Task: estimate the HSE06 hybrid DFT result for AlAgGeS₄ (I-4).
Answer: computed band gap 3.39 eV

Q: What does r2SCAN meta-GGA give for LuScTi4Co6 (I4/mmm)?
A: The volume is 14.4 A^3/atom.

Q: What does MACE-MPA-0+D3(BJ) (machine-learned potential) give for Sb₄Se₃ (R-3m) (+2% uniaxial strain parallel to [1-100]) (remark: without LO-TO splitting)?
A: The highest phonon wavenumber at q = 0 (without LO–TO splitting) is 175 cm-1.

Task: estimate the r2SCAN meta-GGA result for eta-Ti₃N₂ (R-3m) (at 4.5 GPa).
Answer: a-axis lattice constant 2.976 Å, lattice parameter c 21.37 Å, density ρ 5.214 g/cm3, average nearest-neighbor distance ⟨dNN⟩ 2.080 Å and average distance from the Ti site to the atoms in its nearest-neighbour shell 2.093 Å

Q: What does HISS give for Cd5ZnS4Te2 (P3m1)?
A: The volume is 27.1 A^3/atom.

Q: What does DFT-LDA give for ordered Mg₀.₅CdZn₀.₅SO (Pm)?
A: The volume is 17.4 A^3/atom.

Task: estimate the r2SCAN meta-GGA result for ordered Rb₀.₅K₁.₅NaAs (P3m1) (-2% uniaxial strain parallel to [11-20]).
Answer: volume 32.9 A^3/atom

Q: What does AM05 give for RhIr₃Fe₂Ta₂ (Fmmm)?
A: The net magnetic moment μ is 0.41 μB per atom.

Task: estimate the DFT (PBEsol) result for ordered Hg₀.₂₅Mg₀.₇₅O (P-4m2).
Answer: E_form -2.01 eV atom⁻¹

Q: What does LAK give for AlCuBaSi₂ (I-4m2)?
A: The density of states within about 0.2 eV of the Fermi energy is 0.191 states/eV per atom.

Q: What does PET-MAD-S 1.6 (machine-learned potential) give for ScCuO2 (C2/m)?
A: The volume is 12.7 A^3/atom.
Experimentally, ScCuO2 (P63/mmc) has a volume of 12.79 Å³/atom (250 K, diffraction).

Q: What does B1WC give for ordered AlP₀.₅Sb₀.₅ (R3m) (at 4 GPa)?
A: The computed band gap is 0.93 eV.